Simulation summary

According to r²SCAN, from the optical spectrum, Re4As5S4 (F-43m) has a plasma frequency of the Drude term of 1.64 eV.
At the HSE06 level, TaON (C2/m) shows a theoretical bandgap of 3.4 eV. As measured, it has a band gap of 2.03 eV (powder, optical).
According to r2SCAN, palmierite-type Ba3Nb2O8 (R-3m) has a density ρ of 5.32 g/cc, a formation energy with respect to competing phases of 24 meV atom⁻¹ and a cohesive energy per atom of 6.37 eV/atom.
At the r2SCAN level, Ag₃Sn (I4/mmm, no. 139) shows a theoretical bandgap of 0.0 eV. Measurements on Ag3Sn (Pmmn) find a band gap of 0 eV (a metal, no gap).
According to r2SCAN, AgZn2InTe4 (I-42m) has a r2SCAN λep at a hole doping of 0.1 h⁺/atom of 0.30, a logarithmic average frequency of the Eliashberg function α²F(ω) from r2SCAN with 0.1 doped holes per atom of 6.6 meV, a r2SCAN-based critical temperature for superconductivity in anisotropic theory under p-type doping of 0.1 holes per atom of 0.0 K and a SC transition temperature (r2SCAN, hole-doped, 0.1 h⁺/atom) of 0.0 K.
At the r²SCAN+rVV10 level, the (11-1) surface of TlSeS (C2) shows a surface formation energy of 0.3 J/m2.
According to r²SCAN+rVV10, Ca₄Ta₂O₉ (P3̄c1, no. 165) has a lattice thermal conductivity κa at room temperature from r2SCAN BTE calculations of 5.17 W/(m·K), a lattice thermal cond. κ_latt ∥ b (T = 300 K, r2SCAN, Boltzmann eq.) of 5.17 W/(m·K), a κL along c at room temperature (r2SCAN-BTE) of 5.60 W/(m·K), a r2SCAN BTE mean free path Λ50 at 50% thermal conductivity accumulation at room temperature of 48.6 nm, an isotropic average of the lattice thermal conductivity tensor at room temperature without isotopic disorder (phonon Boltzmann equation, r2SCAN meta-GGA) of 5.38 W/(m·K) and a 4-phonon to total scattering rate ratio for heat-carrying modes (phonon BTE, r2SCAN, 300 K) of 3.6 %.
According to r2SCAN, La₄TaN₅ (I4, no. 79) has a shear modulus G of 69 GPa and a modulus of elasticity in tension of 174 GPa.
At the r2SCAN level, rock-salt yttrium monotelluride (Fm3̄m, no. 225) shows a density ρ of 6.14 g/cc, a formation energy with respect to competing phases of 36 meV atom⁻¹, a cohesive energy per atom of 4.71 eV/atom and a DOS(EF) of 0.57 per eV per atom.
At the r2SCAN level, Ag₂MgGeTe₄ (I4̄2m, no. 121) shows an ion-clamped dielectric constant (r²SCAN) of 10.30.
At the r2SCAN level, Y₄Au₃Ge (Pmm2, no. 25) shows a theoretical bandgap of 0.0 eV.
At the r2SCAN level, La₃InO₆ (Cmc2₁, no. 36) shows a mean atomic volume of 16 A^3/atom.
At the HSE06 level, MgFeO₄ (P2/c, no. 13) shows a theoretical direct band gap of 1.73 eV.
According to r2SCAN, a Ta₂Co(312) slab (I4/mcm, no. 140) (no spin) has a surface formation energy of 3.0 J/m2.
According to G0W0@r²SCAN (with r²SCAN's spin-orbit coupling added), lanarkite-type dilead molybdate has a theoretical spin-orbit-corrected G0W0 minimum direct gap of 4.72 eV and a smallest vertical gap minus band gap by single-shot GW including spin-orbit effects of 0.20 eV.
At the r2SCAN level, Fe₅Al₄Si (P4/mmm, no. 123) shows a middle principal plasma frequency normalised by the highest of 1, a planar-surface αs of 46 %, a visible light transmittance of a film 10 nm thick of 27 %, a LSPR quality factor −ε′/ε″ (λ = 633 nm) of 0.00, a reflectance at 633 nm of 50 % and a reflectance contrast between polarisations at 633 nm of 3 points.